DFT results

1. 2H epsilon-GaSe: r²SCAN computed Kane energy at the minimum direct band gap 3.13 eV
2. chalcopyrite BeSiN2 (I-42d): r²SCAN+rVV10 modulus of elasticity in shear 189 GPa, Young's modulus 449 GPa
3. Ti5Si2C3 (R-3m): phonons alone in PBEsol, at 300 K electron λ_mfp(300 K) 11.9 nm
4. Pd6TeS8 (Fm-3m, No. 225): HSE computed direct band gap 0.44 eV
5. Ba3AlSb3 (Cmce, No. 64): r²SCAN+rVV10 lattice thermal conductivity along the a axis at 300 K from the Boltzmann transport equation with r2SCAN 1.05 W m⁻¹ K⁻¹, lattice thermal conductivity along the b axis at 300 K (BTE, r2SCAN) 1.25 W m⁻¹ K⁻¹, κ_L,c(300 K) from DFT (r2SCAN) + phonon BTE 1.24 W m⁻¹ K⁻¹, Λ at κ_cum/κ_L = 0.5 (r2SCAN phonon BTE, 300 K) 24.2 nm, isotopically pure average lattice thermal conductivity at 300 K (r2SCAN, BTE) 1.18 W m⁻¹ K⁻¹, proportion of heat-carrying phonon scattering due to four-phonon interactions in an r2SCAN BTE calculation at 300 K 6.8 %
6. (0001)-oriented hexagonal ZnIn2S4 surface (P-3m1, No. 164): r²SCAN+rVV10 ionization potential (IP) 4.95 eV
7. K2ZrSb2Se6 (C2/m, No. 12), temperature: 600, bands: hse06, doping: 21: Boltzmann transport at a constant relaxation time (r²SCAN's bands fitted to HSE06's, with spin-orbit coupling) S (n-type, 10²¹ cm⁻³, 600 K, constant τ) -134 μV K⁻¹, electron transport effective mass at 600 K and a carrier density of 10²¹ cm⁻³ 1.88 m_e, Fermi surface complexity factor at an electron concentration of 10²¹ cm⁻³ and 600 K 1.6, doping-optimized n-type power factor at 600 K for a 10 fs scattering time 32.0 μW/(cm K²), maximum n-type power factor along the best axis at 600 K (τ = 10 fs) 48.8 μW/(cm K²), ratio of the maximum n-type power factor along the best axis to the worst-axis power factor at the same carrier concentration and 600 K 31.4
8. Ru4ZnSi3 (P4/nbm, No. 125): r²SCAN E_f -0.55 eV atom⁻¹
9. PtSe (P42/mmc, No. 131): HSE E_f -0.50 eV atom⁻¹
10. Nb2AlB6 (P6/mmm): r²SCAN volume 9.0 Å³/atom
11. B1 DyAs: r²SCAN+rVV10 (remark: 4f moments left out) magnetization M 0.00 μ_B/atom
12. DyHfN2I (P3m1, No. 156): an independent-particle absorption spectrum (r²SCAN, shifted to G0W0's gap) (remark: 4f levels left out) computed energy of the absorption threshold above the fundamental gap 0.94 eV, birefringence at 589 nm 0.151, refractive index n (λ = 589 nm) 2.53
13. ordered Ge0.25Si0.75 (R3m, No. 160): perturbation theory for phonon-assisted absorption (PBEsol, moved to HSE06's band edges) phonon-assisted absorption coefficient α just above E_g 63.7 per cm, indirect (phonon-assisted) absorption coefficient 0.2 eV above the bandgap at 10 K 27.1 per cm
14. TiW2O8 (Cm, No. 8): r²SCAN+U density ρ 6.10 g/cm3, E_hull (compound itself excluded from the hull) 65 meV/atom
15. Zn2GeSe4 (I-42m, No. 121): r²SCAN+rVV10 bulk modulus K 44 GPa
16. corundum-type Mg4Ta2O9 (P-3c1, No. 165): HSE computed band gap 6.03 eV
17. Ta2Se (C2/m, No. 12): r²SCAN volume 19.3 Å³/atom [measured: Ta2Se (P4/nmm): volume 18.67 Å³/atom (diffraction)]
18. CsB3Se5 (P21, No. 4): r²SCAN+rVV10 volume 26.0 Å³/atom
19. ZnNiPdO4 (P2/m, No. 10): r²SCAN+U volume 10.9 Å³/atom
20. Be5Sb2SiTe4 (P-4m2, No. 115), temperature: 300: r²SCAN+rVV10 κ_L,c(300 K) from DFT (r2SCAN) + phonon BTE 36.23 W m⁻¹ K⁻¹, isotope effect P = κ_pure/κ_nat − 1 on the lattice thermal conductivity at 300 K in vdW-corrected r2SCAN 47.6 %
21. InMo3Re3Se8 (R3, No. 146): r²SCAN+rVV10 computed direct band gap 1.05 eV
22. fergusonite PrNbO4: HSE density ρ 6.04 g/cm3, E_hull (compound itself excluded from the hull) -93 meV/atom
23. LaNi12 (I4/mmm, No. 139): r²SCAN computed band gap 0.00 eV
24. BaGa4O7 (C2/c, No. 15): r²SCAN density ρ 4.87 g/cm3, E_hull (compound itself excluded from the hull) 23 meV/atom, E_coh per atom 5.07 eV atom⁻¹